BeF2 (P6222): calculated and measured properties

### Lattice constant a
| source | value | notes |
|---|---|---|
| DFT (PBE) | 4.922 Å | calculated |
| DFT (PBEsol) | 4.884 Å | calculated |
| r2SCAN meta-GGA | 4.864 Å | calculated |
| lab | 4.9 Å | diffraction |

### Volume
| source | value | notes |
|---|---|---|
| SevenNet-l3i5+D3(BJ) (machine-learned potential) | 12.3 Å³/atom | calculated |
| PET-MAD-S 1.6 (machine-learned potential) | 12.12 Å³/atom | calculated |
| PET-OMat-S (machine-learned potential) | 12.61 Å³/atom | calculated |
| DFT (PBEsol) | 12.29 Å³/atom | calculated |
| DFT-LDA | 11.96 Å³/atom | calculated |
| CHGNet 0.3.0 (machine-learned potential) | 12.46 Å³/atom | calculated |
| r2SCAN meta-GGA | 12.14 Å³/atom | calculated |
| SevenNet-0 (machine-learned potential) | 12.46 Å³/atom | calculated |
| lab | 12.43 Å³/atom | diffraction |

### Lattice constant c
| source | value | notes |
|---|---|---|
| DFT (PBE) | 5.393 Å | calculated |
| r2SCAN meta-GGA | 5.335 Å | calculated |
| DFT (PBEsol) | 5.351 Å | calculated |
| lab | 5.38 Å | diffraction |